Computed values

crystal  space group  system  functional  remark  result  experimental value
zinc-blende gallium monophosphide  -  -  GFN1-xTB (tight binding)  -  V/N 22.6 Å³ per atom  volume 20.24 Å³/atom (diffraction)
zinc-blende ZnSe  F-43m  -  PET-OMAD-S (machine-learned potential)  -  bulk elastic modulus 62 GPa  bulk modulus 61.8 GPa
zinc-blende indium monophosphide  F-43m  (111)-plane biaxial strain: +1.5%  HSE06@PBE  -  computed energy band gap 1.10 eV  InP (F-43m): band gap 1.3 eV (p-type)
rhombohedral CNNaO  R3m  (0001)-plane biaxial strain: +1%  PBEsol  -  hole effective mass mh* harmonically averaged over directions 2.489 m0; Hill shear modulus 5.76 GPa; polycrystalline Young's modulus (Hill) 16.04 GPa; c11 33.09 GPa; c12 11.82 GPa  -
B1 columbium carbide  -  +2.4% axial strain in the [110] direction  r²SCAN  without LO-TO splitting  top zone-centre optical mode 521 cm-1  unstrained NbC (Fm-3m): zone-centre TO phonon 17 THz (zone-centre optical mode, TO and LO not distinguished)
cubic AlCu2Hf  Fm-3m  cell parameters taken from TiCu2Al  PET-OMAD-S (machine-learned potential)  -  Hill shear modulus 58.88 GPa; polycrystalline Young's modulus (Hill) 160.6 GPa; c11 240.9 GPa; c12 173.7 GPa; c44 85.74 GPa; Hill-averaged Poisson ratio 0.363  -
B3 zinc monoxide  -  -1.2% axial strain in the [110] direction  PBE+D3(BJ)  -  hole effective mass mh* harmonically averaged over directions 0.353 m0; strain-induced change in total energy 0.642 meV/atom; stress along the uniaxial loading direction (positive for tension) -1.304 GPa  unstrained ZnO (P63mc): hole mass 0.59 m_e (overall value)
tetragonal As2BGa  P-4m2  -  PBEsol  -  Hill shear modulus 65.38 GPa; polycrystalline Young's modulus (Hill) 160.2 GPa; c11 194.3 GPa; c12 30.58 GPa; c13 61.94 GPa  -
Al4As3P  P-43m  -  PET-OMat-S (machine-learned potential)  -  V/N 22.8 Å³ per atom  -
zinc-blende beryllium selenide  F-43m  -  PBEsol on HSE06 bands + spin-orbit coupling  -  isotropic average of the electron mobility at T = 300 K 541.2 cm² V⁻¹ s⁻¹; μp at 300 K (isotropic average) 266.1 cm² V⁻¹ s⁻¹  -
tetragonal YC2  I4/mmm  +1.5% shear strain between [001] and [100]  r²SCAN  -  DOS near EF (about ±0.2 eV) 0.241 states/eV per atom; ⟨vF⟩ 9.726 10⁵ m/s; ħω_p (directional average) 7.126 eV; ρ × λ (directional average) 10.40 10⁻¹⁶ Ω m²  -
rock-salt RbCl  Fm-3m  at 2 GPa  PET-OMAD-S (machine-learned potential)  -  Hill shear modulus 9.37 GPa; polycrystalline Young's modulus (Hill) 25.10 GPa; c11 62.81 GPa; c12 7.74 GPa; c44 3.62 GPa; Hill-averaged Poisson ratio 0.340  RbCl (Fm-3m) at ambient pressure: shear modulus 7.4 GPa (polycrystal, 298 K), C11 37.4 GPa (single crystal, 295.75 K, Brillouin scattering); RbCl (NaCl structure, Fm-3m) at ambient pressure: Young's modulus 19.73 GPa (polycrystal, 298 K, Voigt-Reuss-Hill average of single-crystal constants, from single-crystal elastic constants), Poisson's ratio 0.298 (polycrystal, 298 K, Voigt-Reuss-Hill average of single-crystal constants, from single-crystal elastic constants); RbCl (cubic, Fm-3m) at ambient pressure: C12 6.12 GPa (single crystal, 300 K); RbCl (rock salt, Fm-3m) at ambient pressure: C44 4.75 GPa (single crystal)